First-principles data

Formula	Symmetry	System	Functional	Result	expt.
tetragonal Br1 Fe1 O3 Sr2	P4/nmm, #129	-	derived from the RPA on the spins' coupling (on r2SCAN+U's orbitals)	lead of the best antiparallel order over parallel spins by the RPA 164 meV per magnetic atom	-
orthorhombic PbZrF6 (lead hexafluorozirconate)	Cmme, #67	-	the RPA on formation and cohesion (on r2SCAN's orbitals)	cohesive energy by the RPA 5.04 eV per atom	-
perovskite calcium ferrate(IV)	Pnma, #62	-	DFT (r2SCAN)	bulk modulus 162 GPa	-
Ca3Pd7B2	R-3m	-	DFT (r2SCAN)	bulk modulus 113 GPa	-
AgTe2	Pa-3	-	r2SCAN+rVV10	formation energy -0.03 eV/atom	-
tetragonal Ag2 Be1 S4 Sn1	I-4, #82	-	r2SCAN+rVV10	bulk modulus 69 GPa	-
Cd2ZnS3	Imm2	-	AMSET (on r2SCAN's bands)	mobility of electrons in the cell 269.3 cm²/(V s); mobility of holes in the cell 22.9 cm²/(V s)	-
orthorhombic Co14 Fe1 Ga1	Cmmm, #65	-	r2SCAN+DMFT at 600 K with a fixed double counting, paramagnetic	paramagnet's gap by DMFT 0.0 eV; largest instantaneous local moment along one axis by DMFT 2.67 μB; paramagnet's largest lasting local moment along one axis by DMFT 2.39 μB	-
monoclinic Ag2 Ge1 Mg1 O4	Pc, #7	-	DFT (r2SCAN)	calculated band gap 1.00 eV	-
cubic Cu3 Hf4 O12 Sr1	Im-3, #204	-	r2SCAN+U	calculated band gap 2.23 eV	-
orthorhombic ClF3 (chlorine trifluoride)	Pnma, #62	-	r2SCAN+rVV10	density 2.78 g/cm³; energy above competing phases -63 meV/atom; cohesive energy 1.73 eV/atom	density 2.53 g/cm³ (solid, 153 K)
MgHgTe2	P-4m2	-	hybrid DFT (HSE06)	calculated least direct gap 1.41 eV	-
cubic Lu2 Mn2 O7	Fd-3m, #227	-	r2SCAN+U	volume 10.7 Å³/atom	-
hexagonal Al1 Mg14 Sn1	P-6m2, #187	(10-10) facet	DFT (r2SCAN)	surface energy 0.66 J/m2	-
orthorhombic ordered Rb0.5Li0.5Br	Cmcm, #63	-	the RPA on the volume (on r2SCAN's orbitals)	volume by the RPA 30.35 Å³ per atom	volume 31.56 Å³/atom (diffraction)
tetragonal F2 Sr2 Te1	I4/mmm, #139	-	an optimally tuned hybrid with spin-orbit coupling	calculated band gap 3.95 eV	-